Computed values

Crystal & Symmetry & System & Functional & Remark & Volume per atom [A^3/atom] & experiment \\
\hline
Li4SnS4 & I-42m & - & DFT (LDA) & - & 20.0 & - \\
InGaS$_{3}$ & P6$_{1}$ & at 3 GPa & PET-OMAD-S (machine-learned potential) & - & 21.4 & - \\
V$_{3}$GaC & Pm$\bar{3}$m & - & DFT-HSE06 & doubtful & 13.2 & - \\
PtGe$_{4}$ & P3$_{1}$21 & - & DFT-r2SCAN & - & 18.0 & - \\
Mg3CdO4 & Pmmm & - & MACE-MPA-0 (machine-learned potential) & - & 10.8 & - \\
FeIr$_{2}$Al$_{4}$ & P4/mmm & - & MACE-MPA-0 (machine-learned potential) & - & 14.4 & - \\
ordered Pb$_{2}$MgSe$_{2.5}$Te$_{0.5}$ & P$\bar{3}$m1 & - & r2SCAN+SOC & - & 27.4 & - \\
C$_{2}$H$_{6}$Cd & P2$_{1}$/c & at 6 GPa & rev-vdW-DF2 & - & 8.0 & C2H6Cd (P21/c) at ambient pressure: volume 11.16 Å³/atom (150 K, diffraction) \\